First-principles data

Experiment gives NbN (Fm-3m) a volume of 10.52 Å³/atom (diffraction). PET-OMat-S (machine-learned potential) gives zinc-blende NbN (F-43m) a V/N of 13.7 Å^3/atom.

In the lab, NaCrSe2 (R-3m) shows an ordered moment of 2.36 μB (for Cr, powder neutron diffraction). PBEsol gives rhombohedral NaCrSe₂ (R3̄m, #166) a maximum spin magnetic moment on a single atom of 2.967 μB.

PBEsol predicts that a 2D form of CrAsS₄ (remark: not the ground state) has a work function of 5.71 eV.

optB88-vdW gives BaSrNb2O6 (Fm-3m) (remark: doubtful: it includes the strain energy of another functional's geometry) a mixing enthalpy with respect to Pm3̄m SrNbO₃ and Pm3̄m BaNbO₃ of 4.548 meV atom⁻¹.

When SiO2 (amorphous) is measured, the mean surface energy is 0.259 J/m² (296 K, surface enthalpy, dried precipitated silica gel, heat of solution calorimetry). r2SCAN predicts that the (1 0 0) surface plane of cristobalite silicon(IV) oxide (P4₁2₁2, #92) (10.1 Å film) has an E_surf of 2.22 J m-2.

r2SCAN+D3(BJ) gives HgPSe3 (C2/c) a formation energy from the elements of -0.19 eV per atom.

MACE-MPA-0 (machine-learned potential) gives carbon at the phosphorus position (site 1 of 4) in rhombohedral Al₅P₄As (R3m, #160) (1 in 12) an energy of substitution of 1.71 eV.

PET-OMat-S+D3(BJ) (machine-learned potential) predicts that Ga2SeS (P-6m2) has an isotropic shear modulus μ (Hill approximation) of 22.30 GPa, a Young's modulus (Voigt–Reuss–Hill average) of 54.69 GPa, a second-order elastic constant C11 of 107.8 GPa, a second-order elastic constant C12 of 23.90 GPa, a second-order elastic constant C13 of 8.56 GPa and a second-order elastic constant C33 of 40.34 GPa.

MACE-MPA-0 (machine-learned potential) gives W3MoSi8 (Cmmm) a V/N of 13.5 Å^3/atom.

Experiment gives TiN (Fm-3m) a volume of 9.49 Å³/atom (diffraction). PBE predicts that rock-salt TiN (Fm-3m) has a V/N of 9.6 Å^3/atom.

As measured, WSi2 (hexagonal, P6222) has a band gap of 0.4 eV (film, thermal gap from intrinsic region above 800 K, metastable phase, sheet resistivity vs temperature). HSE06 predicts that hexagonal WSi2 (P6222) has a calculated bandgap of 0.49 eV.

MEAM (force field) gives hexagonal FePd (iron palladium) (P6̄m2, #187) a V/N of 13.7 Å^3/atom.

bond-order (force field) predicts that cubic Cd₄TeSe₃ (P4̄3m, #215) has a transverse elastic wave velocity in the polycrystal of 1.674 km s⁻¹ and a Debye characteristic temperature from elastic data of 181.6 K.

PBEsol gives the (112̄0) surface plane of WC-type chromium monocarbide (8.0 Å film) (remark: doubtful) an E_surf of 3.94 J m-2.

LDA gives a sheet of Sn3ZnO4 (I4mm) (2 layers) (remark: doubtful) an E_vac − E_VBM of 5.31 eV.

rev-vdW-DF2 predicts that a 2D form of trigonal SnSTe (P3m1, #156) (3 layers) (remark: doubtful) has a work function of 5.73 eV.

MS2 predicts that monoclinic TiPdSi₂ (P2₁/m, #11) (remark: doubtful: it includes the strain energy of another functional's geometry) has a formation energy from the elements of -0.39 eV per atom.

optB88-vdW gives a sheet of MoPtS3Se (Pm) (1 layer) (remark: doubtful) an E_vac − E_VBM of 5.82 eV.

PET-OMat-S (machine-learned potential) gives the (1 1 0) surface plane of zinc-blende SiGe (15.8 Å film, hydrogen-capped) an excess energy per unit surface area vs. the bulk and free H₂ molecules of 0.160 J m-2.

PBE predicts that MgCdZn4O6 (P3m1) has a lattice parameter a of 3.324 Å and a c of 16.28 Å.

HSE06 predicts that the (100) surface of KLaTiO4 (P4/nmm) (3.8 Å film) has an E_vac − E_VBM of 6.20 eV.

vdW-DF-cx gives a neutral vacancy on the selenium sublattice in trigonal SnWS₂TeSe (P3m1, #156) (24-atom cell, from the pure elements) (remark: doubtful: it includes the strain energy of another functional's geometry) a defect formation enthalpy ΔHf of 0.55 eV.

PET-OMAD-S (machine-learned potential) gives the (1 1 0) surface plane of B1 aluminium arsenide (13.0 Å film) an E_surf of 0.86 J m-2.

PBEsol+U predicts that the (100) surface of ZrTiO4 (I-4m2) (7.8 Å film) (remark: doubtful: it includes the strain energy of another functional's geometry) has an E_surf of 0.75 J m-2.

In the lab, undoped Ba2ScTaO6 (Fm-3m) shows a band gap of 4.66 eV (powder, diffuse reflectance). HSEsol predicts that phosphorus at the oxygen position (next to 2 Ta) in orthorhombic Ba₂ScTaO₆ (Amm2, #38) (1 in 18) has a calculated largest spacing between adjacent energy levels near the Fermi level of 1.259 eV, a calculated gap between the highest occupied and lowest unoccupied levels of 0.000 eV, a total magnetic moment per cell of 1 μB and a maximum spin magnetic moment on a single atom of 0.354 μB.

r2SCAN gives the (0 0 1) surface plane of tetragonal YSc₄N₅ (I4/m, #87) (4.6 Å film) an avg. NN distance rNN of 2.150 Å, a vertical distance between the film's topmost and bottommost nuclei of 2.624 Å and a minimum interatomic distance of 2.115 Å.

PBEsol gives rhombohedral KBiO₃ (potassium bismuthate) (R3̄, #148) (remark: doubtful: it includes the strain energy of another functional's geometry) a formation energy from the elements of -1.24 eV per atom.

r2SCAN predicts that phosphorus at the tellurium position in tetragonal InTe (indium(II) telluride) (I4/mmm, #139) (under +1% of biaxial strain in the (001) plane, 25% P) has a density of states N(E) averaged over approximately EF ± 0.4 eV of 0.348 states/eV per atom.

Experimentally, TaN (hexagonal) has a formation enthalpy of -251 kJ/mol (298 K). PBE predicts that epsilon-tantalum(III) nitride (P6̄2m, #189) has a formation energy from the elements of -1.18 eV per atom.

revTPSS gives rhombohedral Sc₂In₂Al₃GaO₁₂ (R3, #146) (remark: doubtful) a reciprocal of the direction-averaged inverse hole effective mass of 2.829 mₑ.

PBEsol predicts that chlorine at the selenium position (site 2 of 2) in trigonal Zn₂SSe (P3m1, #156) (1 in 8) has an energy of substitution of 1.25 eV.

PBE gives Mo substituting for Nb in AlNbO4 (Cmmm) (under +2% of biaxial strain in the (001) plane ({001} on the underlying tetragonal axes), 1 in 4) a total magnetic moment per cell of 1 μB.